Calculated properties

At the r²SCAN level, Cs3Li2F5 (space group Amm2) shows a computed energy band gap of 5.46 eV. According to r²SCAN+U, Rb2NiFeO4 (space group I-4) has a computed energy band gap of 1.75 eV. According to HSE06 with spin-orbit coupling, PbAl2Te4 (space group I-4, no. 82) has a computed energy band gap of 1.10 eV. According to r²SCAN+D4, Li4BiS2Br3 (space group P3m1) has a computed energy band gap of 1.90 eV. When Ba2BiInS5 (Cmc21) is measured, the band gap is 1.55 eV (UV-vis-NIR optical absorption). According to r²SCAN+rVV10, Ba2BiInS5 (space group Cmc21, no. 36) has a computed energy band gap of 1.81 eV. At the HSE06 level, ordered K0.5Na0.5InTe2 (space group I-4, no. 82) shows a computed energy band gap of 1.74 eV. According to r²SCAN, rubidium tetrafluorobromate(III) (RbBrF4) (space group I4/mcm, no. 140) has a computed energy band gap of 3.85 eV. At the r²SCAN level, K2BaWO5 (space group Imm2, no. 44) shows a computed energy band gap of 3.45 eV. At the r²SCAN level, MgNiPtGa4 (space group P4/mmm, no. 123) shows a computed energy band gap of 0.00 eV. According to HSE06, K2LiBO3 (space group C2, no. 5) has a computed energy band gap of 5.39 eV. At the HSE06 level, KMgSb (space group P4/nmm) shows a computed energy band gap of 1.90 eV. At the r²SCAN level, Mn3Pt2CuSb3 (space group Imm2, no. 44) shows a computed energy band gap of 0.00 eV. According to r²SCAN, Li3Al3O2(CN2)4 (space group P-3m1, no. 164) has a computed energy band gap of 3.91 eV. According to HSE06, Zn(BF4)2 (space group P-3) has a computed energy band gap of 9.12 eV. According to r²SCAN, Ca2GaTaO6 (space group R-3, no. 148) has a computed energy band gap of 4.99 eV. At the r²SCAN+rVV10 level, Ag2Pb3Se4 (space group R-3m, no. 166) shows a computed energy band gap of 0.68 eV.